Simulation summary

Hf4TaZn3 [P4/mmm] by r2SCAN -> energy of formation -0.15 eV per atom
Sm3NbO4S3 [Pna2_1] by r2SCAN -> volume 16.7 Å³ per atom [observed: volume 16.56 Å³/atom (diffraction)]
Sc5Bi3 [P6_3/mcm] by r2SCAN -> states at Fermi level with spin-orbit coupling 0.63 per eV per atom
ZrTi2Se4 [C2/m] by r2SCAN -> mean field temperature 281 K, Curie Weiss temperature 281 K, magnon bandwidth 270 meV
FrRbAg2Po2 [P-3m1] by r2SCAN+rVV10 -> mean Bader charge (Fr) 0.74 e, mean Bader charge (Rb) 0.77 e, mean Bader charge (Ag) -0.07 e, mean Bader charge (Po) -0.68 e
RbLaCdTe3 [Cmcm] by r2SCAN+rVV10 shifted to the HSE06 gap -> refractive index at 589 nm (along a) 2.86, refractive index at 589 nm (along b) 2.69, refractive index at 589 nm (along c) 2.85
SrSn2Bi [P4/mmm] by r2SCAN+rVV10 -> colour CIELAB (L*) 91, colour CIELAB (a*) -1, colour CIELAB (b*) 2, colour CIELAB (C*) 2
NaV2SbO8 [C2/m] by r2SCAN -> quadrupole coupling size (V) 3.35 MHz, highest NQR line (V) 0.659 MHz, field gradient Vzz (Sb) -1.78 ×10²¹ V/m², field gradient's asymmetry (Sb) 0.91, quadrupole coupling size (Sb) 23.4 MHz, highest NQR line (Sb) 6.28 MHz
Rb2TiAt6 [Fm-3m] by r2SCAN+rVV10 -> distance to the next valence band 0.00 eV
PdZn4 [Cmmm] by r2SCAN -> width of hyperbolic range 0.00 eV, mean interband ε2 from 800 to 2500 nm 29
Eu(HF2)2 [Fddd] by r2SCAN -> quadrupole coupling size (H) 0.061 MHz, highest NQR line (H) 0.045 MHz, field gradient Vzz (F) 10.7 ×10²¹ V/m², field gradient's asymmetry (F) 0.30
Y2Ag3ScTe6 [C2/m] by r2SCAN+rVV10 -> mean Bader basin volume (Ag) 21.0 Å³, mean Bader basin volume (Y) 16.3 Å³, mean Bader basin volume (Sc) 12.2 Å³, mean Bader basin volume (Te) 37.8 Å³
CaTiAs [P4/nmm] by r2SCAN -> field gradient Vzz (Ca) -1.29 ×10²¹ V/m², field gradient's asymmetry (Ca) 0.11, quadrupole coupling size (Ca) 1.28 MHz, highest NQR line (Ca) 0.273 MHz, field gradient Vzz (Ti) 2.36 ×10²¹ V/m², field gradient's asymmetry (Ti) 0.28
K2Cu3(SeO3)4 [P-1] by r2SCAN+U -> mean Bader charge (K) 0.89 e, mean Bader charge (Cu) 1.25 e, mean Bader charge (Se) 2.01 e, mean Bader charge (O) -1.13 e
Rb3TeS2 [P-62m] by r2SCAN+rVV10 -> nearest neighbours (S–S) 2.15 Å, nearest neighbours (Te–Te) 2.77 Å, nearest neighbours (Rb–S) 3.24 Å
P2N7H12Cl [P-1] by r2SCAN+rVV10 -> calculated least direct gap 5.28 eV